Calculated properties

[PET-MAD-S 1.6 (machine-learned potential)] rhombohedral Nb4ZrC2N3 [R3m, No. 160] (remark: without LO-TO splitting): highest-frequency Γ mode without LO–TO splitting = 613 cm^-1
[PBE] B1 ScN, -3% biaxial strain in the (001) plane (remark: without LO-TO splitting): highest-frequency Γ mode without LO–TO splitting = 387 cm^-1; vs expt.: ScN (Fm-3m): highest zone-centre phonon = 340.7 cm⁻¹ (film, spectroscopic ellipsometry)
[rev-vdW-DF2] WSeTe, two-dimensional structure (remark: without LO-TO splitting): highest-frequency Γ mode without LO–TO splitting = 274 cm^-1
[LDA] GeS2 [I-42d], on the lattice of SiS2 (remark: without LO-TO splitting): highest-frequency Γ mode without LO–TO splitting = 419 cm^-1